{"compound": "orthorhombic Ba2Au3Ga intermetallic", "space_group": "No. 25", "method": "r²SCAN", "ħω_p (intraband, unscreened) [eV]": 3.77, "minimum principal-axis bare plasma energy ħω_p,min [eV]": 3.26, "lowest plasmon frequency [eV]": 7.63, "−Re(ε)/Im(ε) at a wavelength of 633 nm": 0.57, "solar energy absorption of an opaque layer [%]": 43, "luminous transmittance of a 10 nm thick film [%]": 44}
{"compound": "CaPtAg", "space_group": "Imma", "method": "r²SCAN", "absorption cross section per unit volume of a small sphere in water from 400 to 700 nm [μm²/μm³]": 21, "absorption cross section per unit volume of a small sphere in water from 700 to 1350 nm [μm²/μm³]": 5.4}
{"compound": "triclinic Mg3Mn3O10B2", "space_group": "No. 1", "method": "r2SCAN+U", "single-crystal elastic constant C44 [GPa]": 32.3, "single-crystal elastic constant C55 [GPa]": 94.1, "single-crystal elastic constant C66 [GPa]": 67.3, "single-crystal elastic constant C14 [GPa]": 1.0, "single-crystal elastic constant C15 [GPa]": -1.9, "single-crystal elastic constant C16 [GPa]": 6.4}
{"compound": "NiPd2Ag", "space_group": "P4/mmm", "method": "r²SCAN", "density of electronic states at εF [per eV per atom]": 0.61}
{"compound": "olivine-type cadmium orthogermanate", "space_group": "No. 62", "method": "r²SCAN", "occupation n_4d per Cd atom": 9.9, "occupied Cd 4d band centre relative to the VBM [eV]": -6.15, "occupation n_4s per Ge atom": 0.5, "occupied Ge 4s band centre relative to the VBM [eV]": -6.68, "occupation n_4p per Ge atom": 1.0, "occupied Ge 4p band centre relative to the VBM [eV]": -3.74}
{"compound": "α-MnTe", "space_group": "P63/mmc", "method": "r²SCAN", "electric field gradient Vzz at Mn [×10²¹ V/m²]": -0.39, "asymmetry parameter of the electric field gradient at Mn": 0.00, "magnitude of the Mn quadrupole coupling constant [MHz]": 3.09, "highest pure quadrupole resonance frequency of manganese [MHz]": 0.927, "electric field gradient Vzz at Te [×10²¹ V/m²]": -4.17, "asymmetry parameter of the electric field gradient at Te": 0.00}
{"compound": "TiMn2P12", "space_group": "C2/c", "method": "r²SCAN", "incompressibility [GPa]": 127}
{"compound": "monoclinic tungsten manganese boride (WMnB)", "space_group": "No. 12", "method": "r²SCAN", "electric field gradient Vzz at W [×10²¹ V/m²]": 10.5, "asymmetry parameter of the electric field gradient at W": 0.27, "electric field gradient Vzz at Mn [×10²¹ V/m²]": -1.26, "asymmetry parameter of the electric field gradient at Mn": 0.09, "magnitude of the Mn quadrupole coupling constant [MHz]": 10.0, "highest pure quadrupole resonance frequency of manganese [MHz]": 3.01}
{"compound": "Ti2Pd2InSb", "space_group": "I-42d", "method": "r²SCAN", "V/N [Å³ per atom]": 19.6}
{"compound": "rhombohedral zinc germanium arsenide", "space_group": "No. 160", "method": "r²SCAN", "formation enthalpy [eV/atom]": -0.16, "lab value": "ZnGeAs2 (I-42d): formation enthalpy -73.2 kJ/mol"}
{"compound": "CsEuAt3", "space_group": "Cmcm", "method": "r2SCAN+rVV10", "occupation n_6p per At atom": 5.4, "occupied At 6p band centre relative to the VBM [eV]": -3.26}
{"compound": "orthorhombic Sc2MgPd2 intermetallic", "space_group": "No. 71", "method": "r²SCAN", "ε′(633 nm)": -4.2, "imaginary part of the dielectric function at 633 nm": 12}
{"compound": "monoclinic rubidium bismuth plutonium selenide (Rb2BiPuSe4)", "space_group": "No. 10", "method": "r2SCAN+rVV10", "conduction-band effective mass [m₀]": 8.60}
{"compound": "monoclinic ordered Na2Cd0.5Zn0.5Si2O6", "space_group": "No. 5", "method": "r²SCAN", "formation enthalpy [eV/atom]": -2.50}
{"compound": "monoclinic UTl2I4F2", "space_group": "No. 12", "method": "r2SCAN+U shifted to the HSE06 gap", "threshold energy for direct absorption of 1 per micrometer [eV]": 3.89, "calculated energy difference ΔE (absorption onset minus band gap) [eV]": 0.73, "threshold energy for direct absorption of 10 per micrometer [eV]": 4.53, "α at 589 nm (direct transitions only) [per μm]": 0.00, "limiting efficiency of a 0.5-micrometre-thick solar cell based on the direct absorption spectrum [%]": 0.4}
{"compound": "trigonal cesium potassium technetium fluoride (CsKTcF6)", "space_group": "No. 163", "method": "r²SCAN", "E_VBM − E_VBM(opposite spin) [eV]": 2.74, "opposite-spin CBM relative to the overall CBM [eV]": 1.38}
{"compound": "tetragonal ordered YMg0.8Zn0.2", "space_group": "No. 123", "method": "r²SCAN", "net spin moment [μ_B/atom]": 0.05}
{"compound": "Heusler LiAg2Sn", "space_group": "Fm-3m", "method": "r²SCAN", "V/N [Å³ per atom]": 18.1, "lab value": "volume 17.90 Å³/atom (293 K, diffraction)"}
{"compound": "Zn6InGa12", "space_group": "R-3m", "method": "r²SCAN", "ħω_p (intraband, unscreened) [eV]": 6.49, "minimum principal-axis bare plasma energy ħω_p,min [eV]": 5.94, "lowest plasmon frequency [eV]": 13.13, "−Re(ε)/Im(ε) at a wavelength of 633 nm": 2.0, "solar energy absorption of an opaque layer [%]": 12, "luminous transmittance of a 10 nm thick film [%]": 11}
{"compound": "V4AlSn", "space_group": "Cmmm", "method": "r²SCAN", "absorption cross section per unit volume of a small sphere in water from 400 to 700 nm [μm²/μm³]": 8.5, "absorption cross section per unit volume of a small sphere in water from 700 to 1350 nm [μm²/μm³]": 2.5}
{"compound": "tetragonal europium ruthenium phosphide (EuRu2P2)", "space_group": "No. 139", "method": "r²SCAN", "interband imaginary permittivity ε″ at 3 eV": 13, "interband imaginary permittivity ε″ at 5 eV": 9.3}
{"compound": "orthorhombic Ho5Ni2In4 intermetallic", "space_group": "No. 55", "method": "r²SCAN", "Fermi-level DOS projected onto Ho 5d orbitals (per eV per Ho atom)": 0.75, "Fermi-level DOS projected onto Ni 3d orbitals (per eV per Ni atom)": 0.28, "Fermi-level DOS projected onto In 5s orbitals (per eV per In atom)": 0.031, "Fermi-level DOS projected onto In 5p orbitals (per eV per In atom)": 0.37}
{"compound": "rhombohedral thallium hafnium fluoride (Tl3HfF7)", "space_group": "No. 160", "method": "r²SCAN", "mean Bader charge on thallium atoms [e]": 0.88, "mean Bader charge on hafnium atoms [e]": 2.91, "mean Bader charge on fluorine atoms [e]": -0.79}
{"compound": "ScWB2", "space_group": "P2/c", "method": "r²SCAN", "ħω_p (intraband, unscreened) [eV]": 3.37, "minimum principal-axis bare plasma energy ħω_p,min [eV]": 3.20, "lowest plasmon frequency [eV]": 21.66, "solar energy absorption of an opaque layer [%]": 48, "luminous transmittance of a 10 nm thick film [%]": 24, "hyperbolic spectral bandwidth Δ(ħω) [eV]": 0.00}
{"compound": "orthorhombic ScHfAg6 intermetallic", "space_group": "No. 25", "method": "r²SCAN", "ε′(633 nm)": -1.2, "imaginary part of the dielectric function at 633 nm": 17}
{"compound": "Y2RuAg2", "space_group": "I4/mmm", "method": "r²SCAN", "V/N [Å³ per atom]": 20.6}
{"compound": "tetragonal ordered MgHf0.5Zr4.5", "space_group": "No. 123", "method": "r²SCAN", "incompressibility [GPa]": 85}
{"compound": "Ce3CCl5", "space_group": "C2/c", "method": "r2SCAN+U shifted to the HSE06 gap", "long-wavelength refractive index": 1.98, "clamped-ion dielectric permittivity ε(∞)": 3.93, "index of refraction at 589 nm": 2.04, "static electronic birefringence": 0.063, "birefringence Δn at 589 nm": 0.072, "V-number": 23}
{"compound": "tetragonal Ti6CoZn intermetallic", "space_group": "No. 139", "method": "r²SCAN", "average Bader volume of Ti [Å³]": 14.9, "average Bader volume of Co [Å³]": 18.8, "average Bader volume of Zn [Å³]": 18.2}
{"compound": "pseudocubic Si3P4", "space_group": "No. 215", "method": "r²SCAN", "average Bader volume of Si [Å³]": 9.3, "average Bader volume of P [Å³]": 25.8}
{"compound": "tetragonal Li3Hg2Tl intermetallic", "space_group": "No. 123", "method": "r²SCAN", "reflectance at 450 nm [%]": 80, "reflectance at 550 nm [%]": 73, "reflectance at 633 nm [%]": 80, "reflectance at 650 nm [%]": 81}
{"compound": "cubic silver vanadium sulfide (AgV4S8)", "space_group": "No. 216", "method": "r²SCAN", "reflectance at 450 nm [%]": 32, "reflectance at 550 nm [%]": 25, "reflectance at 633 nm [%]": 39, "reflectance at 650 nm [%]": 39}